PBEsol run on AgInTe₂ (R3m), -2.4% isotropic strain within the (11-20) plane finished: density of states within about 0.2 eV of the Fermi level = 0.453 states/eV per atom, mean Fermi velocity = 6.300 10⁵ m/s, energy relative to the unstrained cell = 4.995 meV/atom, mean in-plane stress, positive in tension = -1.416 GPa
PBE run on B2 CoTi (Pm-3m) finished: density = 6.696 g/cm³, mean distance to the nearest neighbour = 2.582 Å, lattice constant a = 2.981 Å, mean distance from the Ti site to its 8 nearest neighbours = 2.582 Å [measured: a = 2.986 Å (powder, X-ray diffraction)]
LDA run on H₆LaNd (R-3m), -0.75% isotropic strain within the (0001) plane finished: net magnetic moment = 0.39 μB per atom
PET-OMat-S (machine-learned potential) run on BN, sheet (remark: without LO-TO splitting) finished: highest zone-center phonon frequency = 1338 cm⁻¹
PBE run on Ba₂CaHf₃O₉ (Amm2), +1.2% uniaxial deformation along [100] finished: volume = 14.6 Å³ per atom
PBEsol run on vacancy-ordered double perovskite Cl₆Rb₂Ti (remark: doubtful: it includes the strain energy of another functional's geometry) finished: formation energy = -1.88 eV per atom [measured: formation enthalpy -1767 kJ/mol, or -2.035 eV/atom]
MS2 run on GaInSSe, freestanding sheet, +1% in-plane biaxial strain finished: electron affinity = 4.41 eV
PBEsol0 run on AgCu₃O₂ (Cmce), +2% uniaxial deformation along [100] finished: calculated band gap = 2.60 eV